Simulation summary

With HSE06, we obtain for AlGa₃In₂P₄Sb₂ (Cm) a density of states within about 0.4 eV of the Fermi energy of 0.028 states/eV per atom and a ΔE_mix vs. Cm InGa₂P₂Sb and Cm InAl₂P₂Sb of 9.597 meV/atom. Calculations on Mg3Ti4Al (P4/mmm) with rSCAN yield a formation energy per atom of 0.10 eV atom⁻¹. With vdW-DF2, we obtain for LaCuOTe (lanthanum copper oxytelluride) (P4/nmm) a volume of 22.7 Å3/atom. Calculations on N₂TiZn₂Zr₃ (Pm) with AM05 yield a density of states within about 0.4 eV of the Fermi energy of 0.489 states/eV per atom. Calculations on ordered NaBr₀.₇₅I₀.₂₅ (Pm3̄m) with HSE06 yield a harmonic mean of the directional hole effective masses of 0.950 m_0. With r²SCAN+SOC, we obtain for AgInSn (I4mm) a formation energy per atom of 0.10 eV atom⁻¹. With r²SCAN, we obtain for Mo₂V₃ (I4/mmm) a ρ × λ parallel to the c axis of 7.846 10⁻¹⁶ Ω m². With r²SCAN+D3(BJ)-ATM, we obtain for AlN₃Y₂ (Immm) (biaxially strained by +0.8% in the (010) plane) a volume of 12.8 Å3/atom. With HSE06, we obtain for Al₂GaIn₃P₆ (P4̄m2) a computed band gap of 2.26 eV. With SG4, we obtain for cubic BaZrO3 (Pm-3m) (+1.5% shear strain between [110] and [001]) (remark: without LO-TO splitting) a highest-frequency Γ mode without LO–TO splitting of 509 cm^-1. In the lab, unstrained BaZrO3 (cubic perovskite, Pm-3m) shows a highest zone-centre phonon of 516 cm⁻¹ (single crystal, infrared reflectivity with Kramers-Kronig analysis). With M08-HX, we obtain for FeAs2O (Pmc21) (-3.6% uniaxial strain along [100]) a net spin moment of 0.00 μB/atom. Calculations on BaTiNb2O8 (P-3m1) (+3% uniaxial strain along [11-20]) with r²SCAN yield a cell parameter a of 5.746 angstrom, a unit-cell edge length c of 7.020 angstrom, a ρ of 4.036 g/cc, a mean nearest-neighbour distance of 1.922 angstrom, a min. Ti–1NN distance of 1.939 angstrom and a longest Ti–neighbour distance in the first coordination sphere of 1.957 angstrom.